Computed values

Q: What does DFT-LDA give for VTiS4 (P-3m1)?
A: The N(E) within ~0.2 eV of EF is 0.592 states/eV per atom, the maximum local spin moment is 0.000 Bohr magnetons and the electron spin polarization in an energy window around EF is 6.46 %.

Q: What does HSE06@PBE give for Cs2AgAlF6 (Fm-3m)?
A: The theoretical Eg (direct) is 5.626 eV.

Q: What does MEAM (force field) give for Fe5Ni (C2/m) (+2.4% uniaxial strain along [010])?
A: The E_strain is 1.679 meV/atom and the σ (uniaxial, tension positive) is 1.845 GPa.

Q: What does DFT (PBEsol) give for NbTa2HfC4 (I4/mmm) ((110) plane strained biaxially by +0.75%)?
A: The cell volume per atom is 11.4 Å^3/atom.

Task: estimate the DFT (PBE) result for Pb2ZrHfO6 (P4/mmm) (remark: doubtful).
Answer: average electron effective mass 0.28 m_0

Task: estimate the MACE-MPA-0 (machine-learned potential) result for TaBiBa2S6 (Fm-3m) (remark: without LO-TO splitting).
Answer: maximum zone-center phonon frequency (no LO-TO splitting) 400 cm^-1

Task: estimate the DFT (PBE) result for CoPt6Si (P4/mmm) (1.5 GPa).
Answer: N(E) within ~0.2 eV of EF 1.019 states/eV per atom, electron spin polarization in an energy window around EF -34.87 % and maximum local spin moment 2.175 Bohr magnetons

Task: estimate the RPBE result for Ga3As2Sb (I-4m2).
Answer: cell volume per atom 26.7 Å^3/atom

Q: What does DFT (PBEsol) give for ordered Hf0.5Ti0.5O2 (P-4m2)?
A: The E_form is -3.30 eV/atom.
In the lab, HfTiO4 (orthorhombic alpha-PbO2 type, disordered, Pbcn) shows a formation enthalpy of -2034 kJ/mol (powder, 298 K, oxide-melt solution calorimetry with tabulated oxide enthalpies).

Task: estimate the PBE+U result for Ni7Gd3BC (P6_3/mmc).
Answer: cell volume per atom 13.5 Å^3/atom

Task: estimate the DFT (PBE) result for PdTe2 (Pa-3).
Answer: E_form -0.30 eV/atom
Measurements on PdTe2 (P-3m1) find a formation enthalpy of -75.75 kJ/mol (298.15 K, solution calorimetry).

Task: estimate the DFT (PBE) result for Ti5SiN8 (I-4) (uniaxial strain ∥ [100]: +2%, transverse dimensions constant).
Answer: E_strain 3.014 meV/atom and σ (uniaxial, tension positive) 4.088 GPa